Calculated properties

Compound & Space group & Method & Atomic volume [Å^3/atom] & observed \\
\hline
BaCaSn & Pnma & HSE06 & 38.3 & - \\
ZnMnN2 & I-42d & r2SCAN & 11.2 & - \\
Al2Sb4O13 & C2/m & r2SCAN & 12.5 & - \\
Sb6Te7Se2 & P-3m1 & r2SCAN+D4 & 31.7 & - \\
KBiP2S6 & P2_1 & r2SCAN+rVV10 & 23.9 & volume = 24.25 Å³/atom (293 K, diffraction) \\
nitrogen dioxide & P2_1/m & r2SCAN+D4 & 13.3 & NO2 (P21/c): volume = 13.54 Å³/atom (228 K, diffraction) \\
Li2MgNiH4 & I-4 & r2SCAN & 8.9 & - \\
Os2Ir4Be4Si5 & Fmmm & r2SCAN & 12.0 & - \\